DFT results

Compound & Symmetry & Case & Method & Remark & Result & experiment \\
\hline
Al$_2$GaP$_2$As(010) slab & Imm2, orthorhombic & 5.9 Å film & HSE06@PBE & - & calculated energy gap 0.9 eV & - \\
Ga$_2$TeSe & P6$_3$mc, hexagonal & nanosheet, 3 layers & HSE06@PBE & - & calculated energy gap 1.3 eV & GaTe0.5Se0.5 (alloy, monoclinic, C2/m): band gap = 1.8 eV (nanostructure, photoluminescence) \\
hexagonal molybdenum monophosphide(11$\bar{2}$0) slab & - & 11.2 Å film & GGA-PBEsol & - & workfunction 4.6 eV & - \\
clinopyroxene magnesium metagermanate(001) slab & C2/c, monoclinic & 10.3 Å film & GGA-PBE & - & calculated direct band gap 2.167 eV & bulk MgGeO3 (Pbca): optical gap = 5.68 eV (polycrystal, 295 K, diffuse reflectance) \\
MgSnN$_2$ (magnesium tin nitride) & P$\bar{6}$m2, hexagonal & (11$\bar{2}$0) face, 5.6 Å film & GGA-PBE & - & ⟨d$_{NN}$⟩ 2.116 Å; vertical distance between the film's topmost and bottommost nuclei 3.743 Å; shortest interatomic distance d$_{min}$ 2.095 Å & - \\
InAl$_5$N$_6$ & P3m1, trigonal & $\mathrm{C_{N}}$ (site 4 of 6), 16.7% C & HSE & - & calculated largest E$_g$ near the Fermi energy 1.042 eV; calculated energy gap between occupied and unoccupied states 0.000 eV & - \\
NaInF4 & R-3m & (11-20) surface, 5.8 Å film & DFT-LDA & - & ionization potential (IP) 9.3 eV & - \\
MnP & - & (100) film, about 8 Å thick, with Te for the outermost P & DFT-LDA & - & workfunction 4.7 eV & - \\
In$_3$GaSe$_3$S & P3m1, trigonal & $\mathrm{Va_{Ga}}^{0}$, 32-atom cell & PBEsol+D3(BJ) & doubtful: the moment doesn't fit the electron count, so bands are partly filled on this k-mesh & total spin moment m$_s$ of the cell 0.555 μ_B; highest spin magnetic moment among all atomic sites 0.071 μ_B & - \\
In4Te3S3 & P1 & - & SevenNet-0+D3(BJ) (machine-learned potential) & - & E$_f$ -0.4 eV/atom & - \\
InS (indium(II) sulfide) & P6$_3$/mmc, hexagonal & - & DFT-LDA & - & calculated direct band gap 0.573 eV & InS (orthorhombic, Pnnm): smallest direct gap = 2.58 eV (single crystal, 10 K, optical absorption) \\
Mo$_4$S$_3$Te$_5$ & Cm, monoclinic & $\mathrm{Se_{S}}$ (site 3 of 3), 1 in 6 & DFT-LDA & doubtful: it includes the strain energy of another functional's geometry & substitution energy E$_{sub}$ 0.6 eV & - \\
NbSiAs & P4/nmm, tetragonal & $\mathrm{In_{Si}}$, 1 in 8 & SevenNet-0 (machine-learned potential) & - & substitution energy E$_{sub}$ 2.0 eV & - \\
rock-salt aluminium nitride & - & - & r²SCAN & - & volume per atom 8 Å³ per atom & AlN (P63mc): volume = 10.43 Å³/atom (diffraction) \\
Sb3GaSe2S2Te2 & - & sheet & PET-MAD-S 1.6 (machine-learned potential) & doubtful: the cell and its end members may not have kept one structure & mixing enthalpy ΔH$_{mix}$ with respect to Sb$_3$GaSe$_4$Te$_2$ and Sb$_3$GaS$_4$Te$_2$ in the same 2D structure 10.75 meV per atom & - \\
CdSe (cadmium(II) selenide) & - & (110) surface slab, about 9 Å thick, with S for the outermost Se & HSE06@PBE & - & calculated direct band gap 2.194 eV & - \\